* zinc-blende BP in F-43m, +3% [111] uniaxial strain, lateral dimensions fixed: GFN1-xTB (tight binding) (remark: without LO-TO splitting) top optical phonon 768 cm-1; vs measured: unstrained BP (zinc blende, F-43m): highest zone-centre phonon 794 cm⁻¹ (300 K, Raman scattering)
* monoclinic ordered Sc0.5Al0.5N in Cm, -1.5% (010) biaxial strain, out-of-plane dimension fixed: SCAN hole mass (harmonic mean over directions) 2.675 m_e
* NiAs-type MoN in P6_3/mmc, pressurized to 7.5 GPa: GGA-PBE lattice constant a 2.836 Å, lattice constant c 5.662 Å, density 9.263 g/cm³, mean distance to the nearest neighbour 2.164 Å, shortest distance from N to its first shell of neighbours 2.164 Å, longest distance from N to its first shell of neighbours 2.164 Å; vs measured: MoN (phase not stated) at ambient pressure: density 9180 kg/m³
* MnSi2 in I4/mcm: r²SCAN volume 12.3 Å³/atom
* hexagonal TaWS4 in P-6m2, pressurized to 1 GPa: PBE+D3(BJ) volume 17.8 Å³/atom
* cubic GaAs, +3% [110] uniaxial strain, lateral dimensions fixed: SevenNet-0 (machine-learned potential) lowest optical phonon at the zone centre (negative if imaginary) 208.2 cm⁻¹
* monoclinic ordered In0.8Al0.2N in C2/m, (001) biaxial strain, ε = +1%: MACE-MPA-0+D3(BJ) (machine-learned potential) volume 12.0 Å³/atom
* Sc3CoB2C2 in Imm2, -1% biaxial strain in the (010) plane: GGA-PBEsol density of states within about 0.2 eV of the Fermi level 0.642 states/eV per atom, energy relative to the unstrained cell 1.889 meV/atom, mean in-plane stress, positive in tension -2.653 GPa
* NbWSe4 in C2/m, +2% biaxial strain in the (100) plane, other dimensions held: PBE+D3(BJ) (remark: doubtful) density of states within about 0.4 eV of the Fermi level 0.462 states/eV per atom
* orthorhombic Ag2NiSn in Pmm2, +4.5% (001) biaxial strain, out-of-plane dimension fixed: GGA-PBE density of states within about 0.2 eV of the Fermi level 0.612 states/eV per atom, energy relative to the unstrained cell 43.58 meV/atom, mean in-plane stress, positive in tension 7.880 GPa
* monoclinic HfSn2SiO8 in C2/m: GGA-PBEsol energy of formation -2.36 eV/atom
* trigonal ScGe2SbTe5 in P3m1, applied [1-100]–[0001] shear of +4.5%: r²SCANh calculated smallest direct gap 0.763 eV
* tetragonal NbAs in I4_1md: PET-OMat-S (machine-learned potential) volume 17.9 Å³/atom; vs measured: volume 17.39 Å³/atom (diffraction)
* monoclinic Ta3WC2N2 in Cm, (100) biaxial strain, ε = -1.2%: PET-OMAD-S (machine-learned potential) energy relative to the unstrained cell 6.406 meV/atom, mean in-plane stress, positive in tension -8.280 GPa
* GeBiInTe4, two-dimensional (2D) nanosheet, -0.5% in-plane biaxial strain: DFT-LDA (remark: doubtful: the k-points may have missed a band edge, or a crossing of bands) calculated band gap 0.38 eV
* monoclinic InAl7P5As3 in Cm: GGA-PBEsol mean electron mass 0.34 m_e